Task: estimate the SevenNet-l3i5 (machine-learned potential) result for La$_2$Se$_2$S (P$\bar{3}$m1, #164) (remark: doubtful: it relaxed to a cell whose proportions differ from the given one's by over 8%; without LO-TO splitting).
Answer: highest zone-center phonon 165 cm⁻¹

Q: What does LDA give for TiCuAl (F-43m) (remark: without LO-TO splitting)?
A: The highest zone-center phonon is 321 cm⁻¹.

Q: What does PET-MAD-S 1.6 (machine-learned potential) give for TiSiC$_2$ (P$\bar{4}$m2, #115) (remark: without LO-TO splitting)?
A: The highest zone-center phonon is 747 cm⁻¹.

Q: What does r²SCAN give for ordered Mo$_{0.5}$W$_{0.5}$Si$_2$ (Cmmm, #65) (remark: without LO-TO splitting)?
A: The highest zone-center phonon is 447 cm⁻¹.

Task: estimate the r²SCAN result for AlB2-type LuB$_2$ (remark: without LO-TO splitting).
Answer: highest zone-center phonon 692 cm⁻¹

Task: estimate the LDA result for AgAl (P$\bar{3}$m1, #164) (remark: without LO-TO splitting).
Answer: highest zone-center phonon 336 cm⁻¹

Q: What does PBEsol give for rock-salt NaF (Fm$\bar{3}$m, #225) (at 4.5 GPa) (remark: without LO-TO splitting)?
A: The highest zone-center phonon is 294 cm⁻¹.
In the lab, NaF (Fm-3m) at ambient pressure shows a highest zone-centre phonon of 250.5 cm⁻¹.

Task: estimate the PBEsol result for Mo$_3$NbN$_4$ (P4/mmm, #123) (remark: without LO-TO splitting).
Answer: highest zone-center phonon 575 cm⁻¹